Relaxed structures from a DFT study of La on C's site in Si2CN4 (Aea2)

They can include metastable forms and reference structures, such as a clean host or a free molecule. Learned potentials proposed many of the starting structures, and made any amorphous part.

A periodic cell (C23LaN96Si48, atomic moments summing to 0.7 μB), relaxed in r2SCAN with forces of up to 0.10 eV/Å left:
168
Lattice="0 -13.9259 0 0 0 -14.5487 10.9346 -6.963 -7.2743" pbc="T T T"
N 10.753 -19.528 -21.373
N 10.272 -16.902 -21.083
Si 7.646 -18.068 -19.393
Si 10.393 -16.712 -19.395
Si 8.74 -9.832 -19.437
N 8.431 -8.159 -19.187
C 8.095 -6.994 -19.151
N 7.937 -5.803 -19.068
N 10.759 -15.127 -18.94
N 10.263 -10.13 -18.659
N 8.893 -17.153 -18.639
N 7.514 -10.742 -18.648
Si 8.721 -16.759 -16.969
Si 7.663 -11.116 -16.974
Si 4.936 -9.785 -16.976
Si 10.4 -9.816 -16.968
Si 5.982 -4.142 -16.964
C 8.192 -13.937 -16.752
N 8.342 -15.133 -16.725
N 8.043 -12.741 -16.723
N 5.337 -8.163 -16.717
N 10.769 -8.162 -16.729
C 5.47 -6.965 -16.739
N 5.616 -5.769 -16.709
N 7.503 -17.72 -16.217
N 10.238 -17.113 -16.217
N 6.154 -10.757 -16.224
N 8.888 -10.152 -16.223
N 3.425 -10.135 -16.234
N 4.771 -3.176 -16.213
Si 3.264 -9.779 -14.561
Si 7.662 -18.073 -14.54
Si 4.924 -16.747 -14.538
Si 10.396 -16.749 -14.538
Si 0.46 -11.107 -14.538
Si 5.999 -11.116 -14.547
Si 8.732 -9.792 -14.541
Si 2.209 -4.172 -14.545
N 5.319 -15.129 -14.263
N 10.771 -15.122 -14.293
C 5.476 -13.935 -14.306
C 10.933 -13.928 -14.319
N 5.635 -12.741 -14.279
N 2.942 -8.151 -14.281
N 8.362 -8.162 -14.301
C 2.834 -6.954 -14.329
C 8.199 -6.968 -14.317
N 2.755 -5.752 -14.312
N 8.044 -5.773 -14.284
N 0.2 -1.383 -14.108
N 6.145 -17.722 -13.794
N 8.881 -17.105 -13.796
N 7.514 -10.755 -13.798
N 2.031 -10.709 -13.816
N 4.778 -10.156 -13.803
N 10.25 -10.141 -13.798
N 0.662 -4.005 -13.807
N 3.401 -3.153 -13.789
La 0.013 -0.013 -12.474
Si 2.199 -11.061 -12.161
Si 8.731 -16.746 -12.116
Si 7.672 -11.106 -12.117
Si 4.939 -9.786 -12.132
Si 10.403 -9.784 -12.115
Si 0.543 -4.195 -12.118
Si 6.008 -4.154 -12.115
Si 3.284 -2.828 -12.117
N 8.351 -15.121 -11.862
C 2.847 -13.9 -11.873
C 8.199 -13.926 -11.886
N 2.538 -12.728 -11.911
N 8.044 -12.73 -11.852
N 5.31 -8.164 -11.862
N 10.779 -8.16 -11.864
C 5.472 -6.97 -11.887
N 2.969 -15.096 -11.791
N 5.631 -5.777 -11.849
C 0.001 -6.972 -11.711
N 0.178 -5.78 -11.66
N 7.517 -17.715 -11.367
N 10.246 -17.103 -11.378
N 0.673 -10.775 -11.385
N 6.148 -10.757 -11.38
N 3.42 -10.142 -11.374
N 8.884 -10.133 -11.373
N 2.042 -3.751 -11.365
N 4.788 -3.189 -11.365
Si 7.683 -18.082 -9.689
Si 4.949 -16.749 -9.689
Si 10.405 -16.749 -9.695
Si 0.536 -11.082 -9.692
Si 5.997 -11.106 -9.702
Si 3.269 -9.777 -9.699
Si 8.743 -9.785 -9.685
Si 2.214 -4.138 -9.694
C 5.462 -13.926 -9.464
C 2.742 -6.958 -9.47
N 5.313 -15.121 -9.434
N 10.763 -15.123 -9.445
N 0.167 -12.735 -9.446
N 5.597 -12.728 -9.441
N 2.888 -8.154 -9.439
N 8.349 -8.169 -9.406
C 8.208 -6.973 -9.447
N 2.595 -5.762 -9.442
N 8.039 -5.78 -9.446
C 0 -0.004 -9.409
N 7.508 -10.757 -8.96
N 10.244 -10.168 -8.952
N 4.778 -10.136 -8.951
N 6.162 -17.715 -8.941
N 8.889 -17.103 -8.942
N 2.046 -10.745 -8.948
N 0.697 -3.784 -8.942
N 3.428 -3.173 -8.944
Si 8.726 -16.724 -7.269
Si 2.202 -11.103 -7.265
Si 7.668 -11.115 -7.287
Si 4.933 -9.776 -7.274
Si 10.476 -9.8 -7.265
Si 0.538 -4.146 -7.263
Si 6.008 -4.144 -7.266
Si 3.273 -2.821 -7.267
C 8.102 -13.941 -7.053
N 2.888 -15.121 -7.01
N 8.189 -15.142 -7.03
C 2.733 -13.927 -7.041
N 2.571 -12.732 -7.024
N 7.988 -12.743 -7.01
N 5.295 -8.15 -7.004
C 5.455 -6.956 -7.032
N 0.161 -5.771 -7.016
N 5.613 -5.763 -6.991
N 7.53 -17.74 -6.516
N 0.684 -10.752 -6.524
N 6.155 -10.735 -6.529
N 8.904 -10.188 -6.543
N 3.42 -10.139 -6.523
N 2.053 -3.788 -6.522
N 4.789 -3.17 -6.519
Si 5.996 -11.104 -4.858
Si 4.925 -16.735 -4.841
Si 0.532 -11.11 -4.84
Si 3.261 -9.785 -4.843
Si 2.204 -4.146 -4.842
N 5.298 -15.111 -4.578
C 5.462 -13.919 -4.611
N 0.158 -12.735 -4.589
N 5.628 -12.725 -4.584
N 2.891 -8.16 -4.579
C 2.736 -6.966 -4.611
N 2.585 -5.77 -4.586
C 0.001 -0.003 -4.612
N 6.145 -17.698 -4.09
N 2.049 -10.757 -4.098
N 4.785 -10.135 -4.105
N 0.688 -3.793 -4.104
N 3.416 -3.175 -4.093
Si 2.191 -11.108 -2.41
Si 0.53 -4.15 -2.422
Si 3.25 -2.811 -2.414
N 2.896 -15.113 -2.166
C 2.729 -13.92 -2.173
C 0.003 -6.969 -2.2
N 0.178 -5.778 -2.173
N 2.591 -12.724 -2.137
N 0.688 -10.734 -1.676
N 2.045 -3.791 -1.669

A periodic cell (C23LaN96Si48, charge +2, atomic moments summing to 0.6 μB), relaxed in r2SCAN:
168
Lattice="0 -13.9259 0 0 0 -14.5487 10.9346 -6.963 -7.2743" pbc="T T T"
N 10.254 -17.34 -21.079
Si 7.682 -17.984 -19.418
Si 10.434 -16.789 -19.438
Si 8.744 -9.67 -19.377
N 10.89 -15.154 -19.321
N 8.079 -5.681 -19.196
C 8.246 -6.87 -19.132
N 8.429 -8.057 -19.002
N 8.912 -17.034 -18.66
N 7.528 -10.675 -18.662
N 10.248 -10.111 -18.638
Si 8.753 -16.69 -16.98
Si 7.674 -11.053 -16.988
Si 4.895 -9.772 -16.969
Si 10.41 -9.775 -16.958
Si 6.035 -4.146 -16.996
N 5.687 -5.78 -16.76
N 8.375 -15.069 -16.693
C 8.207 -13.875 -16.747
N 8.024 -12.684 -16.731
N 10.846 -8.165 -16.686
N 5.155 -8.132 -16.656
C 5.427 -6.958 -16.739
N 7.528 -17.666 -16.231
N 10.261 -17.066 -16.226
N 6.147 -10.708 -16.229
N 3.38 -10.221 -16.213
N 8.885 -10.099 -16.219
N 4.776 -3.217 -16.223
Si 7.698 -18.034 -14.556
Si 4.931 -16.792 -14.555
Si 0.418 -11.502 -14.578
Si 6.011 -11.056 -14.561
Si 10.423 -16.722 -14.546
N 0.196 -13.28 -14.495
Si 3.172 -9.894 -14.536
Si 8.736 -9.74 -14.544
Si 2.141 -4.199 -14.543
C 5.483 -13.928 -14.359
N 0.261 -0.722 -14.408
N 5.064 -15.079 -14.324
N 10.806 -15.111 -14.264
La 2.494 -14.033 -14.276
C 10.927 -13.913 -14.286
N 5.672 -12.744 -14.333
N 8.37 -8.118 -14.274
C 2.548 -7.074 -14.264
C 8.202 -6.926 -14.31
N 8.028 -5.734 -14.284
N 2.677 -8.283 -14.228
N 2.408 -5.865 -14.248
N 6.178 -17.661 -13.79
N 8.907 -17.074 -13.792
N 2.042 -11.111 -13.826
N 7.498 -10.698 -13.793
N 4.717 -10.203 -13.8
N 10.242 -10.118 -13.795
N 0.693 -3.568 -13.798
N 3.389 -3.196 -13.808
Si 0.474 -4.128 -12.159
Si 8.757 -16.707 -12.114
Si 2.181 -11.175 -12.076
Si 7.684 -11.068 -12.116
Si 4.922 -9.804 -12.127
Si 10.413 -9.765 -12.12
C 0.006 -6.982 -12.07
N 0.065 -5.772 -12.069
Si 6.04 -4.157 -12.117
Si 3.258 -2.966 -12.09
N 2.846 -15.216 -11.853
C 8.231 -13.887 -11.895
N 8.069 -12.693 -11.891
N 5.231 -8.161 -11.92
C 5.465 -6.978 -11.935
N 5.688 -5.792 -11.907
N 8.38 -15.083 -11.85
N 10.827 -8.153 -11.844
N 2.544 -12.841 -11.717
C 2.713 -14.034 -11.616
N 7.531 -17.673 -11.369
N 10.27 -17.078 -11.363
N 0.682 -10.799 -11.362
N 6.161 -10.739 -11.368
N 3.412 -10.214 -11.385
N 8.893 -10.091 -11.367
N 2.014 -3.885 -11.379
N 4.776 -3.233 -11.373
Si 7.688 -18.002 -9.687
Si 10.446 -16.753 -9.677
Si 4.918 -16.748 -9.697
Si 0.519 -11.112 -9.668
Si 6.046 -11.096 -9.68
Si 3.274 -9.821 -9.698
Si 8.748 -9.691 -9.699
Si 2.176 -4.204 -9.681
N 5.213 -15.095 -9.519
C 5.481 -13.917 -9.484
N 2.882 -8.2 -9.492
C 2.715 -7.009 -9.467
N 0.111 -12.725 -9.397
N 5.729 -12.739 -9.415
N 8.351 -8.079 -9.425
C 8.224 -6.88 -9.44
N 2.547 -5.817 -9.389
N 8.1 -5.683 -9.391
C 0.001 0 -9.428
N 6.164 -17.664 -8.951
N 8.904 -17.014 -8.954
N 2.057 -10.789 -8.952
N 4.796 -10.154 -8.956
N 3.4 -3.209 -8.965
N 7.562 -10.693 -8.944
N 10.296 -9.979 -8.947
N 0.667 -3.814 -8.948
Si 8.785 -16.696 -7.27
Si 2.22 -11.123 -7.269
Si 7.758 -11.011 -7.261
Si 4.962 -9.759 -7.283
Si 10.447 -9.462 -7.293
Si 0.507 -4.147 -7.266
Si 6.011 -4.103 -7.276
Si 3.24 -2.834 -7.284
C 5.497 -6.93 -7.051
N 2.847 -15.139 -7.039
N 8.63 -15.023 -6.971
C 2.715 -13.942 -7.038
C 8.412 -13.828 -6.998
N 2.582 -12.745 -6.976
N 8.219 -12.631 -6.969
N 5.295 -8.12 -7.04
N 0.11 -5.753 -6.968
N 5.702 -5.741 -7.006
N 7.503 -17.58 -6.53
N 0.7 -10.744 -6.534
N 6.21 -10.702 -6.533
N 3.449 -10.155 -6.535
N 8.923 -9.897 -6.539
N 2.03 -3.804 -6.527
N 4.763 -3.165 -6.537
Si 4.921 -16.725 -4.866
Si 0.52 -11.102 -4.865
Si 6.025 -11.077 -4.863
Si 3.272 -9.792 -4.866
Si 2.174 -4.184 -4.859
N 5.198 -15.081 -4.567
C 0.009 -13.917 -4.614
C 5.454 -13.9 -4.625
N 0.144 -12.72 -4.582
N 5.69 -12.718 -4.609
N 2.871 -8.185 -4.586
C 2.702 -6.993 -4.61
N 2.529 -5.802 -4.566
N 6.167 -17.653 -4.106
N 2.046 -10.768 -4.115
N 4.776 -10.146 -4.094
N 0.673 -3.797 -4.086
N 3.418 -3.232 -4.116
Si 2.17 -11.141 -2.463
Si 3.267 -2.946 -2.453
C 2.753 -14.006 -2.424
Si 0.482 -4.141 -2.407
N 2.633 -12.812 -2.251
N 2.852 -15.194 -2.189
N 0.029 -8.187 -2.12
C 0.028 -6.973 -2.147
N 0.034 -5.76 -2.112
N 0.644 -10.937 -1.673
N 2.037 -3.852 -1.672

A periodic cell (C23LaN96Si48, charge -2, atomic moments summing to 0.6 μB), relaxed in r2SCAN with forces of up to 0.19 eV/Å left:
168
Lattice="0 -13.9259 0 0 0 -14.5487 10.9346 -6.963 -7.2743" pbc="T T T"
N 10.265 -17.134 -21.1
N 9.597 -8.834 -20.869
Si 8.872 -9.799 -19.594
Si 7.66 -18.14 -19.368
Si 10.397 -16.789 -19.439
N 10.735 -15.171 -19.111
N 8.005 -5.846 -19.144
C 8.169 -7.035 -18.843
N 8.883 -17.152 -18.662
N 7.517 -10.642 -18.692
N 8.376 -8.198 -18.656
N 10.264 -10.309 -18.609
Si 8.741 -16.701 -17.008
Si 7.696 -11.019 -17.04
Si 10.431 -9.819 -17
Si 4.937 -9.74 -17
Si 5.999 -4.096 -16.96
N 8.395 -15.062 -16.788
C 8.22 -13.865 -16.815
N 8.041 -12.674 -16.78
N 10.888 -8.194 -16.754
N 5.241 -8.096 -16.737
C 5.46 -6.913 -16.734
N 5.676 -5.727 -16.673
N 3.434 -10.117 -16.252
N 7.513 -17.637 -16.228
N 10.245 -17.092 -16.24
N 6.183 -10.67 -16.249
N 8.924 -10.12 -16.214
N 4.779 -3.133 -16.218
Si 7.677 -18.014 -14.56
Si 10.402 -16.715 -14.57
Si 0.515 -11.285 -14.597
Si 6.014 -11.042 -14.578
Si 3.231 -9.78 -14.573
Si 8.758 -9.741 -14.556
Si 4.935 -16.695 -14.543
N 0.108 -12.85 -14.471
Si 2.221 -4.127 -14.547
C 2.78 -6.944 -14.366
N 2.724 -5.739 -14.363
N 5.307 -15.066 -14.282
N 10.795 -15.089 -14.321
C 5.48 -13.873 -14.338
N 5.662 -12.682 -14.339
N 2.851 -8.148 -14.318
N 8.399 -8.104 -14.296
C 8.23 -6.911 -14.335
N 8.063 -5.717 -14.323
N 6.165 -17.658 -13.808
N 8.891 -17.05 -13.807
N 2.044 -10.762 -13.833
N 7.524 -10.686 -13.808
N 4.774 -10.096 -13.834
N 10.262 -10.099 -13.778
N 0.722 -3.863 -13.778
N 3.433 -3.147 -13.786
Si 2.18 -11.127 -12.174
Si 4.897 -9.747 -12.155
Si 8.726 -16.707 -12.122
Si 7.67 -11.045 -12.13
Si 10.395 -9.741 -12.092
Si 0.588 -4.22 -12.098
Si 6.012 -4.116 -12.137
Si 3.278 -2.807 -12.105
C 10.926 -20.844 -11.876
N 8.315 -15.083 -11.877
C 2.729 -13.928 -11.878
C 8.163 -13.886 -11.906
N 2.57 -12.737 -11.855
N 8.003 -12.691 -11.883
N 5.184 -8.107 -11.873
C 0.086 -7.037 -11.861
C 5.418 -6.926 -11.918
N 5.625 -5.74 -11.914
N 2.914 -15.118 -11.812
N 10.792 -8.116 -11.848
N 0.397 -5.876 -11.808
N 7.53 -17.712 -11.392
N 10.246 -17.04 -11.383
N 0.679 -10.777 -11.39
N 6.151 -10.663 -11.414
N 3.398 -10.155 -11.4
N 4.807 -3.153 -11.369
N 8.886 -10.108 -11.349
N 2.095 -3.799 -11.345
C 8.074 -7.055 -9.887
Si 5.957 -11.112 -9.767
Si 7.675 -18.168 -9.723
Si 4.965 -16.733 -9.69
Si 10.393 -16.739 -9.684
N 5.404 -12.715 -9.72
Si 0.511 -11.129 -9.721
Si 3.237 -9.798 -9.727
Si 2.234 -4.151 -9.671
C 5.381 -13.912 -9.58
Si 8.684 -9.787 -9.637
C 0.022 -0.027 -9.492
N 5.338 -15.108 -9.405
N 10.614 -15.079 -9.413
C 10.903 -13.909 -9.45
N 0.096 -12.746 -9.433
N 2.833 -8.175 -9.448
C 2.736 -6.972 -9.449
N 7.977 -5.861 -9.381
N 2.641 -5.771 -9.38
N 8.345 -8.164 -9.273
N 6.168 -17.722 -8.952
N 8.89 -17.191 -8.958
N 7.47 -10.87 -8.974
N 2.03 -10.777 -8.968
N 4.76 -10.139 -8.982
N 10.201 -10.202 -8.888
N 0.719 -3.795 -8.918
N 3.449 -3.169 -8.93
N 7.196 -13.165 -7.424
Si 8.749 -16.846 -7.276
Si 7.528 -11.482 -7.328
Si 2.183 -11.096 -7.286
Si 4.934 -9.815 -7.304
Si 5.995 -4.175 -7.286
Si 3.294 -2.802 -7.26
C 7.755 -14.212 -7.196
Si 0.547 -4.112 -7.244
Si 10.139 -10.205 -7.143
C 5.418 -6.988 -7.058
La 9.091 -6.686 -7.131
N 2.942 -15.096 -7.001
C 2.744 -13.908 -7.023
N 2.545 -12.72 -6.983
N 5.317 -8.186 -7.015
C 0.017 -6.931 -7.022
N 5.541 -5.787 -7.029
N 8.269 -15.27 -6.924
N 0.176 -5.738 -6.934
N 6.12 -10.788 -6.551
N 3.402 -10.117 -6.559
N 7.545 -17.886 -6.535
N 0.67 -10.727 -6.54
N 2.063 -3.748 -6.495
N 4.813 -3.17 -6.516
N 8.906 -11.191 -6.43
Si 0.518 -11.059 -4.855
Si 6.028 -11.056 -4.856
Si 3.265 -9.746 -4.885
Si 4.954 -16.705 -4.843
Si 2.207 -4.093 -4.814
N 2.89 -8.109 -4.652
N 5.337 -15.082 -4.596
C 5.49 -13.882 -4.595
N 0.135 -12.683 -4.585
C 2.743 -6.913 -4.625
N 5.644 -12.689 -4.531
N 2.599 -5.718 -4.546
N 6.15 -17.7 -4.096
N 2.043 -10.697 -4.14
N 4.776 -10.094 -4.129
N 0.687 -3.74 -4.069
N 3.43 -3.116 -4.092
Si 2.198 -11.057 -2.459
Si 0.524 -4.118 -2.388
Si 3.259 -2.764 -2.411
N 2.616 -12.685 -2.281
C 2.744 -13.877 -2.22
N 0.251 -5.774 -2.163
N 2.904 -15.071 -2.129
N 0.722 -10.674 -1.705
N 2.05 -3.74 -1.67

A periodic cell (C23LaN96Si48, charge +1), relaxed in r2SCAN:
168
Lattice="0 -13.9259 0 0 0 -14.5487 10.9346 -6.963 -7.2743" pbc="T T T"
N 10.758 -20.114 -21.528
N 10.259 -17.326 -21.083
Si 10.449 -16.769 -19.463
La 10.873 -20.832 -19.402
Si 7.671 -17.954 -19.419
Si 8.717 -9.732 -19.421
N 10.898 -15.125 -19.281
N 8.086 -5.691 -19.155
C 8.089 -6.896 -19.135
N 8.382 -8.073 -19.05
N 8.93 -17.054 -18.661
N 7.535 -10.71 -18.659
N 10.27 -10 -18.66
Si 8.757 -16.706 -16.977
Si 7.654 -11.087 -16.977
Si 4.902 -9.798 -16.965
Si 6.026 -4.152 -16.982
Si 10.39 -9.802 -16.938
C 5.48 -6.981 -16.753
N 5.721 -5.798 -16.767
N 8.403 -15.085 -16.706
C 8.225 -13.894 -16.748
N 8.056 -12.703 -16.734
N 5.259 -8.166 -16.693
N 10.79 -8.153 -16.642
N 7.544 -17.689 -16.239
N 10.271 -17.078 -16.224
N 6.14 -10.753 -16.227
N 3.383 -10.177 -16.23
N 8.872 -10.12 -16.222
N 4.785 -3.23 -16.227
Si 7.705 -18.059 -14.558
Si 4.947 -16.795 -14.555
Si 0.45 -11.523 -14.598
Si 5.971 -11.132 -14.553
Si 3.176 -9.859 -14.551
Si 2.144 -4.17 -14.551
Si 10.431 -16.739 -14.533
Si 8.709 -9.782 -14.532
N 5.265 -15.156 -14.279
N 10.813 -15.126 -14.268
C 5.447 -13.963 -14.322
N 5.622 -12.769 -14.299
N 2.753 -8.23 -14.251
N 8.347 -8.155 -14.282
C 2.549 -7.035 -14.274
C 8.22 -6.957 -14.327
N 8.108 -5.757 -14.329
N 2.325 -5.842 -14.234
N 0.179 -0.756 -14.222
N 6.189 -17.73 -13.805
N 8.917 -17.097 -13.794
N 2.011 -10.958 -13.834
N 7.485 -10.746 -13.8
N 4.728 -10.18 -13.812
N 10.233 -10.145 -13.804
N 0.689 -3.55 -13.811
N 3.447 -3.297 -13.808
Si 0.494 -4.091 -12.189
Si 8.764 -16.728 -12.114
Si 2.211 -11.172 -12.149
Si 7.676 -11.1 -12.121
Si 4.926 -9.817 -12.142
Si 10.406 -9.783 -12.123
Si 6.047 -4.183 -12.13
Si 3.293 -2.944 -12.146
C 0 -6.947 -12.023
N 0.037 -5.732 -11.996
N 2.958 -15.198 -11.879
N 8.392 -15.105 -11.855
C 2.812 -14.009 -11.873
C 8.232 -13.911 -11.89
N 8.072 -12.717 -11.869
N 5.24 -8.184 -11.866
N 10.8 -8.163 -11.885
C 5.482 -7.002 -11.904
N 5.72 -5.821 -11.885
N 2.432 -12.85 -11.793
N 7.538 -17.694 -11.374
N 10.281 -17.088 -11.369
N 0.666 -10.861 -11.386
N 6.156 -10.761 -11.374
N 3.416 -10.225 -11.384
N 8.886 -10.114 -11.377
N 2.013 -3.813 -11.386
N 4.787 -3.26 -11.375
Si 7.696 -18.025 -9.693
Si 4.93 -16.767 -9.708
Si 10.462 -16.76 -9.678
Si 0.552 -11.075 -9.665
Si 6.049 -11.117 -9.69
Si 3.298 -9.818 -9.707
Si 8.753 -9.712 -9.704
Si 2.187 -4.185 -9.708
N 5.251 -15.121 -9.499
C 5.482 -13.937 -9.482
N 2.907 -8.194 -9.49
C 2.72 -7.004 -9.502
C 8.203 -6.907 -9.45
N 2.524 -5.815 -9.463
N 10.933 -15.138 -9.407
N 5.698 -12.751 -9.417
N 0.143 -12.725 -9.384
N 8.305 -8.108 -9.441
N 8.079 -5.711 -9.403
C 0.003 -13.92 -9.278
N 8.907 -17.033 -8.963
N 7.567 -10.728 -8.954
N 4.809 -10.162 -8.953
N 10.297 -9.964 -8.957
N 0.675 -3.802 -8.953
N 3.411 -3.22 -8.962
N 6.169 -17.688 -8.949
N 2.071 -10.768 -8.947
Si 8.801 -16.722 -7.281
Si 2.236 -11.12 -7.262
Si 7.776 -11.037 -7.275
Si 4.976 -9.78 -7.28
Si 10.498 -9.35 -7.315
Si 0.517 -4.154 -7.264
Si 6.011 -4.119 -7.278
Si 3.25 -2.848 -7.282
C 2.734 -13.949 -7.059
N 2.862 -15.147 -7.047
N 8.61 -15.053 -6.969
C 8.4 -13.858 -7.001
N 2.592 -12.752 -7.029
N 8.21 -12.661 -6.97
N 5.322 -8.141 -7.034
C 0.007 -6.967 -7.033
C 5.513 -6.95 -7.044
N 0.135 -5.77 -7.017
N 5.715 -5.76 -6.985
N 8.934 -9.929 -6.557
N 7.508 -17.604 -6.532
N 0.714 -10.756 -6.531
N 6.222 -10.727 -6.536
N 3.464 -10.164 -6.525
N 2.031 -3.803 -6.521
N 4.764 -3.189 -6.529
Si 4.911 -16.741 -4.854
Si 6.02 -11.104 -4.868
Si 0.541 -11.116 -4.849
Si 3.277 -9.809 -4.846
Si 2.181 -4.175 -4.84
N 5.259 -15.109 -4.601
C 5.473 -13.923 -4.633
N 0.139 -12.733 -4.61
N 5.692 -12.737 -4.607
N 2.886 -8.189 -4.592
C 2.714 -6.997 -4.618
N 2.543 -5.804 -4.589
C 0.004 -0.004 -4.634
N 6.167 -17.675 -4.104
N 2.064 -10.792 -4.105
N 4.795 -10.155 -4.1
N 0.669 -3.805 -4.091
N 3.416 -3.22 -4.099
Si 2.194 -11.188 -2.431
Si 0.485 -4.126 -2.398
Si 3.26 -2.881 -2.42
C 2.747 -13.996 -2.176
N 2.629 -12.796 -2.162
C 0.003 -6.96 -2.158
N 2.886 -15.191 -2.136
N 0.006 -5.747 -2.126
N 0.654 -10.918 -1.689
N 2.041 -3.861 -1.685

A periodic cell (C11LaN48Si24, charge +3), relaxed in r2SCAN with forces of up to 0.18 eV/Å left:
84
Lattice="10.9346 0 0 5.4673 -6.963 -7.2743 5.4673 6.963 -7.2743" pbc="T T T"
N 11.372 -0.07 -14.416
C 16.468 -0.074 -14.318
La 19.523 0.032 -14.291
N 13.867 -1.227 -11.932
C 13.688 -0.038 -11.897
N 19.122 1.247 -11.864
N 19.263 -1.144 -11.801
N 13.509 1.152 -11.809
C 19.162 0.055 -11.644
Si 7.693 -4.191 -9.689
Si 13.161 -4.072 -9.72
Si 10.42 -2.817 -9.657
Si 15.906 -2.809 -9.715
Si 11.495 2.794 -9.687
Si 16.945 2.8 -9.694
Si 8.745 4.142 -9.663
Si 14.223 4.12 -9.742
C 16.396 0.005 -9.459
N 16.359 -1.203 -9.447
C 10.998 -0.021 -9.386
N 11.18 1.171 -9.372
N 16.442 1.214 -9.424
N 10.813 -1.213 -9.345
N 17.086 -3.842 -8.955
N 7.537 3.107 -8.957
N 15.749 3.863 -8.957
N 11.644 -3.836 -8.945
N 8.895 -3.196 -8.945
N 14.377 -3.135 -8.943
N 13.013 3.216 -8.938
N 10.272 3.763 -8.948
Si 11.527 -4.195 -7.272
Si 6.025 -4.125 -7.285
Si 8.75 -2.873 -7.264
Si 14.243 -2.751 -7.267
Si 7.657 2.746 -7.277
Si 13.174 2.851 -7.267
Si 10.388 4.055 -7.273
Si 15.885 4.188 -7.287
N 16.285 -5.961 -7.147
N 11.544 -5.926 -7.039
N 13.907 -1.123 -6.967
C 8.12 -0.079 -6.983
C 13.812 0.083 -6.986
N 7.819 1.094 -6.977
N 10.679 5.741 -6.988
N 8.406 -1.253 -6.93
N 13.733 1.293 -6.944
N 7.531 -3.886 -6.531
N 13.059 -3.811 -6.527
N 10.262 -3.323 -6.526
N 15.734 -3.227 -6.505
N 11.662 3.181 -6.517
N 6.163 3.292 -6.516
N 8.906 3.664 -6.524
N 14.318 4.025 -6.528
Si 10.423 -2.857 -4.874
Si 8.757 4.11 -4.87
Si 7.682 -4.203 -4.837
Si 13.176 -4.045 -4.811
Si 4.992 -2.79 -4.83
Si 11.483 2.78 -4.844
Si 5.993 2.852 -4.841
Si 14.207 4.146 -4.775
N 10.806 -1.234 -4.685
C 5.492 0.032 -4.67
C 10.977 -0.04 -4.674
N 5.428 -1.174 -4.642
N 5.567 1.237 -4.641
N 11.141 1.153 -4.599
N 6.172 -3.811 -4.091
N 11.647 -3.803 -4.096
N 8.906 -3.202 -4.119
N 3.455 -3.102 -4.085
N 7.516 3.183 -4.106
N 13 3.163 -4.092
N 4.799 3.843 -4.081
N 10.264 3.754 -4.102
C 8.252 0.031 -2.419
N 8.377 -1.16 -2.195
N 8.178 1.224 -2.209
C 2.73 -0.037 -2.124
N 2.598 1.162 -2.137
N 2.861 -1.232 -2.036

A periodic cell (C11LaN48Si24, atomic moments summing to 0.7 μB), relaxed in r2SCAN with forces of up to 0.25 eV/Å left:
84
Lattice="10.9346 0 0 5.4673 -6.963 -7.2743 5.4673 6.963 -7.2743" pbc="T T T"
La 12.754 -0.153 -14.318
C 16.294 0.077 -14.314
N 19.391 -1.177 -11.908
C 19.128 -0.003 -11.933
N 18.835 1.165 -11.885
N 13.537 1.232 -11.832
N 13.785 -1.165 -11.734
C 13.692 0.041 -11.701
Si 13.121 -4.154 -9.677
Si 7.638 -4.046 -9.732
Si 10.395 -2.822 -9.726
Si 15.844 -2.785 -9.687
Si 11.405 2.832 -9.701
Si 16.903 2.85 -9.704
Si 8.692 4.142 -9.738
Si 14.158 4.147 -9.663
N 10.787 -1.186 -9.527
C 10.879 0.015 -9.517
C 16.382 0.033 -9.468
N 16.124 -1.141 -9.438
N 10.973 1.218 -9.449
N 16.631 1.21 -9.446
N 17.097 -3.692 -8.964
N 8.885 -3.153 -8.953
N 14.333 -3.171 -8.952
N 12.924 3.155 -8.956
N 11.603 -3.769 -8.943
N 7.469 3.245 -8.932
N 15.663 3.75 -8.934
N 10.196 3.836 -8.95
Si 5.942 -4.211 -7.293
Si 11.441 -4.075 -7.267
Si 8.701 -2.786 -7.279
Si 14.188 -2.812 -7.276
Si 7.657 2.787 -7.275
Si 13.043 2.805 -7.278
Si 10.318 4.198 -7.272
Si 15.863 4.004 -7.227
N 5.698 -5.81 -7.136
C 8.299 0.039 -7.095
N 8.328 1.247 -7.106
N 11.027 -5.702 -6.982
N 8.294 -1.163 -7.032
N 13.785 -1.19 -7.019
C 13.533 -0.015 -7.035
N 13.259 1.16 -6.99
N 10.526 5.867 -7.035
N 5.624 5.386 -6.621
N 7.512 -3.769 -6.523
N 12.957 -3.77 -6.527
N 10.227 -3.103 -6.518
N 15.703 -3.132 -6.545
N 6.105 2.87 -6.536
N 11.547 3.266 -6.525
N 14.304 3.7 -6.542
N 8.775 3.896 -6.512
Si 13.088 -4.16 -4.863
Si 4.899 -2.846 -4.875
Si 14.218 4.147 -4.892
Si 7.64 -4.08 -4.845
Si 10.371 -2.756 -4.833
Si 5.984 2.725 -4.821
Si 11.429 2.888 -4.848
Si 8.682 4.154 -4.804
N 10.723 -1.128 -4.553
C 10.896 0.066 -4.601
N 11.074 1.257 -4.585
N 5.219 -1.226 -4.545
C 5.465 -0.051 -4.499
N 5.702 1.124 -4.365
N 6.124 -3.78 -4.098
N 11.588 -3.739 -4.103
N 3.394 -3.228 -4.111
N 8.854 -3.127 -4.083
N 7.488 3.166 -4.086
N 12.946 3.256 -4.126
N 4.75 3.697 -4.099
N 10.21 3.842 -4.098
C 2.746 0.053 -2.427
N 2.825 -1.154 -2.299
N 2.6 1.243 -2.294
N 8.298 -1.204 -2.073
C 8.173 -0.005 -2.127
N 8.022 1.189 -2.13
